DFT results

crystal, symmetry, system, functional, remark, result, lab value
MoPt, Pmma, -, vdW-DF2, -, density of states within about 0.4 eV of the Fermi energy 0.808 states/eV per atom, -
SrCaPtLi, Cm, -, r2SCAN, -, "density of states within about 0.4 eV of the Fermi energy 0.536 states/eV per atom; energy of mixing ΔE_mix (reference states: Sr2PtLi and Ca2PtLi, both in space group R3m) 1.390 meV per atom", -
SnPtS2Te2, "Pm, No. 6", "Br_{Te} (next to 1 Pt and 2 Sn), 1 in 8", r2SCAN+D3(BJ), -, lattice parameter a 5.825 Å; cell length b 3.834 Å; length of lattice vector c 6.561 Å; mean distance between the dopant and its 3 nearest neighbours 2.876 Å; relative variation of the volume per atom -0.445 %, -
Ti5Co4Al (101) surface, "P4/mmm, No. 123", 11.3 Å film, PET-OMat-S (machine-learned potential), -, surface energy γ 2.11 J/m^2, -
Ti2AlC, "R3m, No. 160", "vanadium-on-Ti substitution (site 1 of 2), 1 in 14", HSE06, -, ΔE_sub 0.42 eV, -
weberite-type Ag2CoAlF7, -, "neutral V_{F} (next to 1 Al), 44-atom cell", r2SCAN, -, computed gap between the highest occupied and lowest unoccupied levels 0.072 eV, -
FePd4Ni7, "P2/m, No. 10", -, PBEsol, -, density 10.28 g/cm3; average distance from each atom to its closest neighbor 2.485 Å; lattice parameter a 5.169 Å; cell length b 3.609 Å; length of lattice vector c 8.111 Å; β angle of the conventional unit cell 107.8 degrees, -
AgHg2BSe4, "I-4, No. 82", -, PET-OMat-S+D3(BJ) (machine-learned potential), -, shear modulus (VRH average) 16.10 GPa; Hill Young's modulus EH 44.25 GPa; elastic tensor component C11 73.67 GPa; elastic tensor component C12 51.23 GPa; elastic tensor component C13 51.02 GPa; elastic tensor component C33 73.48 GPa, -
L10 CoPt, P4/mmm, "Mo substituting for Pt, 1 in 16", r2SCAN, doubtful, ΔE_sub 1.13 eV, -
La8Sb2Te4SeS, "C2/m, No. 12", -, PBEsol, -, formation energy -1.65 eV atom⁻¹, -
Pd4In3Al, "P4/mmm, No. 123", -, r2SCAN, -, density of states within about 0.2 eV of the Fermi energy 0.309 states/eV per atom, -
FrRb2TaTe4 (100) surface, "I-42m, No. 121", 8.7 Å film, r2SCAN, -, ionisation energy 4.99 eV, -
CsBaIrH6, F-43m, "(110) surface, 11.7 Å film", rSCAN, -, CBM depth below vacuum 1.24 eV, -
anti-B-sesquioxide-type trimagnesium dinitride (001) surface, "C2/m, No. 12", 10.6 Å film, TASK, -, CBM depth below vacuum 2.59 eV, -
Pt2S3Se, P3m1, "neutral Cu interstitial, 36-atom cell, from the pure elements", PET-OMAD-S (machine-learned potential), doubtful: it includes the strain energy of another functional's geometry, formation energy 0.68 eV, -
SrCuSF (100) surface, "P4/nmm, No. 129", 9.7 Å film, HISS, -, computed band gap 3.05 eV, bulk SrCuSF (P4/nmm): band gap 3.1 eV